Calculated properties

Q: What does PBEsol give for MgCu$_2$I$_4$ (I$\bar{4}$2m, tetragonal)?
A: The highest zone-centre vibration of the computed cell is 261.3 cm⁻¹ and the hole mass (harmonic mean over directions) is 0.671 m_e.

Task: estimate the PET-OMAD-S (machine-learned potential) result for HfZnSb (P4/nmm, tetragonal).
Answer: highest zone-centre vibration of the computed cell 192.8 cm⁻¹

Q: What does AM05 give for ordered CsCd$_{0.5}$Zn$_{0.5}$F$_3$ (Fm$\bar{3}$m, cubic)?
A: The highest zone-centre vibration of the computed cell is 416.9 cm⁻¹.

Q: What does HSE06 give for FeRbS$_2$ (C2/c, monoclinic)?
A: The highest zone-centre vibration of the computed cell is 398.4 cm⁻¹ and the largest spin moment on one atom is 3.713 μB.
Experimentally, it has an ordered moment of 1.83 μB (for Fe, ordered moment quoted from Bronger and co-workers).

Task: estimate the r2SCAN result for sodium orthotantalate (Na$_3$TaO$_4$) (C2/m, monoclinic).
Answer: highest zone-centre vibration of the computed cell 722.6 cm⁻¹

Q: What does r2SCAN+D3(BJ) give for KMgCdInSe2S2 (C2)?
A: The highest zone-centre vibration of the computed cell is 334.4 cm⁻¹.

Q: What does HSE06 give for ordered Cd$_{0.5}$Zn$_{0.5}$GeO$_2$ (Pm, monoclinic)?
A: The highest zone-centre vibration of the computed cell is 670.0 cm⁻¹.

Q: What does PBEsol give for CuYMgAs$_2$ (Cm, monoclinic)?
A: The highest zone-centre vibration of the computed cell is 319.5 cm⁻¹.

Q: What does HSE06 give for AlCsC$_2$S$_2$O$_4$ (P$\bar{1}$, triclinic)?
A: The highest zone-centre vibration of the computed cell is 1524 cm⁻¹.

Q: What does r2SCAN+D3(BJ) give for 1T-titanium disulfide?
A: The highest zone-centre vibration of the computed cell is 380.1 cm⁻¹.

Q: What does r2SCAN give for ordered AgZnAl$_{0.5}$Ga$_{0.5}$Te$_3$ (P1, triclinic)?
A: The highest zone-centre vibration of the computed cell is 324.2 cm⁻¹ and the energy of mixing from AgZnGaTe3 and AgZnAlTe3 in the Cm structure is 0.229 meV/atom.

Task: estimate the SevenNet-l3i5 (machine-learned potential) result for ordered InBr$_{0.5}$Cl$_{0.5}$ (Pm, monoclinic).
Answer: highest zone-centre vibration of the computed cell 123.8 cm⁻¹ and energy of mixing from InCl and InBr in the Cmcm structure 3.545 meV/atom